Within PBEsol0, ordered Ga2Sb1.5As3.5 [R3] (remark: doubtful) is found to have a calculated band-gap energy of 1.0 eV.

Within DFT-PBEsol, B6As [R-3m] (+0.75% shear strain between [0001] and [11-20]) (remark: doubtful) is found to have a me* of 0.34 m_e.

Measurements on unstrained MgAl2O4 (spinel, Fd-3m) find a refractive index of 1.715 (at 589 nm). Within HSE06+BSE, MgAl2O4 spinel (+1.5% uniaxial strain along [111]) is found to have a R(589 nm) of 7.859 % and a refractive index at 589 nm of 1.779.

Within TASK, S [Cmcm] (at 6 GPa) (remark: doubtful) is found to have a harmonic mean of the directional hole effective masses of 0.455 m_e.

Within hybrid DFT (HSE06), Ga3AlAs3Sb [R3m] (+2.4% biaxial strain in the (0001) plane) is found to have a calculated direct band gap of 0.564 eV, an energy relative to the unstrained structure of 12.43 meV atom⁻¹ and a mean in-plane stress (negative in compression) of 3.405 GPa.

Within PET-MAD-S 1.6 (machine-learned potential), V5Ir4Pd [P4/mmm] (remark: without LO-TO splitting) is found to have a highest phonon wavenumber at q = 0 (without LO–TO splitting) of 256 cm-1.

In the lab, InS (Pnnm) at ambient pressure shows a volume of 23.29 Å³/atom (diffraction). InS [P6_3/mmc] (at 4 GPa) was studied in rev-vdW-DF2, where its cell volume per atom equals 24 Å3/atom.

Ni5In3 [Cmmm] (+1.6% biaxial strain in the (010) plane) was studied in DFT (r2SCAN), where its (010) out-of-plane strain equals -1.893 %.

C26H28N4O2 [P21/c] (at 0.5 GPa) was studied in rVV10, where its lowest optical-branch frequency at the BZ center (negative for an imaginary mode) equals 24.37 cm-1.

Within PET-OMat-S (machine-learned potential), CaCd5Se6 [C2/m] is found to have a formation energy of -0.7 eV atom⁻¹.

Sc3GaAl3N7 [R3m] (+2% uniaxial strain along [1-100]) was studied in MS0, where its calculated band-gap energy equals 1.6 eV.

Within PBEsol+SOC, UCo2Si2 [P4/nmm] is found to have a magnetic moment per atom of 0.0 μ_B/atom.

ordered CdS0.5Se0.5 [R-3m] (+3% shear strain between [1-100] and [11-20]) was studied in HSE12s, where its calculated band-gap energy equals 0.6 eV.

Ir2Co8Ni [C2/m] was studied in r2SCAN+rVV10, where its calculated band-gap energy equals 0.0 eV.

Within hybrid DFT (HSE06), MgPd3Cu2 [P-3m1] (+4.5% biaxial strain in the (10-10) plane) (remark: doubtful: the k-mesh, or the interpolation on it, may be too coarse) is found to have a density of states within about 0.2 eV of the Fermi energy of 0.163 states/eV per atom.

Within DD-r2SCANH, Cs2InCl5 [P4/mmm] is found to have a calculated band-gap energy of 6.7 eV.